| formula | symmetry | theory | remark | highest optical phonon frequency at Γ [cm^-1] | expt. |
|---|---|---|---|---|---|
| Bi₂TiO₅ | Cmc2₁ | r²SCAN+rVV10 | without LO-TO splitting | 851 | - |
| CrVO4-type InPO4 | Cmcm | hybrid DFT (HSE06) | without LO-TO splitting | 1183 | - |
| MnNbCl₆ | R3̄ | r²SCAN+U | without LO-TO splitting | 342 | - |
| KIO4 | I41/a | hybrid DFT (HSE06) | without LO-TO splitting | 883 | - |
| ZnBeO₂ | Pna2₁ | HSEsol | without LO-TO splitting | 836 | - |
| ZrSn2O6 | P-31m | DFT (r2SCAN) | without LO-TO splitting | 714 | - |
| Sr₃CdO₄ | Pm3̄m | r²SCANh | without LO-TO splitting | 348 | - |
| MgFeGe₂O₆ | C2/c | r²SCAN+U | without LO-TO splitting | 840 | - |
| LiZnP | F-43m | HSEsol | without LO-TO splitting | 380 | highest zone-centre phonon 363 cm⁻¹ (Raman scattering) |
| AgMg2AlTe4 | I-42m | r²SCANh | without LO-TO splitting | 311 | - |
| Ba2WO5 | Pnma | r²SCANh | without LO-TO splitting | 860 | - |
| ZnMoN2 | P63mc | r²SCANh | without LO-TO splitting | 894 | - |
| LuAG (Lu₃Al₅O₁₂) | Ia3̄d | r²SCAN0 | without LO-TO splitting | 909 | Lu3Al5O12 (Ia-3d): highest zone-centre phonon 864 cm⁻¹ (polycrystal, doped, 295 K, Raman scattering) |
| CaRh2O4 | Pnma | r²SCAN0 | without LO-TO splitting | 734 | - |
| Al₃BN₄ | Pmn2₁ | DFT (r2SCAN) | without LO-TO splitting | 902 | - |
| Ag₄HgGe₂S₇ | Cc | r²SCANh | without LO-TO splitting | 426 | - |